Simulation summary

We ran r²SCAN on rhombohedral NaYSe2 (R-3m) (lattice fixed to that of NaYS2) and found that its computed band gap is 2.0 eV.
When hcp Co (+2.4% biaxial strain parallel to (0001)) is calculated with SevenNet-0 (machine-learned potential), the energy relative to the unstrained cell is 9.579 meV/atom and the mean in-plane stress, positive in tension is 6.075 GPa.
We ran PET-MAD-S 1.6+D3(BJ) (machine-learned potential) on rhombohedral BeGeS3 (R3m) (-2.4% biaxial strain parallel to (0001), zero out-of-plane strain) and found that its energy relative to the unstrained cell is 18.11 meV/atom and its mean in-plane stress, positive in tension is -6.674 GPa.
We ran PBEsol on hexagonal Ta2NbP3 (P-6) and found that its formation energy is -0.4 eV per atom.
We ran LDA on NbO2 (P63/mmc) and found that its volume is 12 Å³ per atom. Experiment gives NbO2 (I41/a) a volume of 11.71 Å³/atom (diffraction).
We ran PBE on tetragonal Rh4V4Si6Ge (I4/mmm) and found that its largest spin moment on one atom is 0.000 μB.
We ran WC on monoclinic TaSi5C3Ge3 (Pm) (remark: doubtful: it includes the strain energy of another functional's geometry) and found that its formation energy is 0.3 eV per atom.
We ran revPBE on monoclinic WMoS2Se2 (Pm) (-4.5% biaxial strain parallel to (001)) and found that its hole mass (harmonic mean over directions) is 1.065 m_e.
We ran MACE-MPA-0 (machine-learned potential) on monoclinic NbWV2O8 (P2/m) (-0.75% [100] uniaxial strain) (remark: doubtful: it relaxed to a cell whose proportions differ from the given one's by over 8%) and found that its volume is 12 Å³ per atom.
We ran SevenNet-l3i5 (machine-learned potential) on tetragonal LaInSb (I4_1md) (at p = 1 GPa) and found that its volume is 31 Å³ per atom.
When monoclinic Y4Sc2InGaN8 (Cm) (-3.6% biaxial strain parallel to (001)) is calculated with PBEsol, the lattice constant a is 20.99 Å, the lattice constant b is 3.185 Å, the lattice constant c is 5.869 Å, the density is 6.321 g/cm³, the mean distance to the nearest neighbour is 2.230 Å and the shortest distance from Ga to its first shell of neighbours is 2.150 Å.
When rhombohedral MgBr2 (R-3m) (lattice fixed to that of MgCl2) is calculated with HSE06@PBE, the computed smallest direct gap is 6.024 eV. As measured, unstrained MgBr2 (P-3m1) has a band gap of 8.2 eV.